Computed values

| compound | space group | theory | cell volume per atom [Å3/atom] | experimental value |
|---|---|---|---|---|
| Cs2InCrCl6 | Fm-3m | r²SCAN+U+rVV10 | 29.1 | - |
| tetragonal Ta2MoCo | P4/mmm | r2SCAN | 15.6 | - |
| cubic Cs2PbZnBr6 | Fm-3m | r²SCAN+rVV10 | 34.2 | - |
| Tl3Sm2TmSe6 | C2/m | r²SCAN+rVV10 | 28.9 | - |
| tetragonal La2YCBi | P4/mmm | r²SCAN+rVV10 | 26.7 | - |
| orthorhombic Hf2Ni3Al5 | Cmc2_1 | r2SCAN | 14.8 | - |
| monoclinic Na2BiAsSe4 | P2/m | r²SCAN+rVV10 | 24.6 | - |
| triclinic Gd2Te4SO14 | P-1 | r2SCAN | 14.8 | volume = 14.42 Å³/atom (100 K, diffraction) |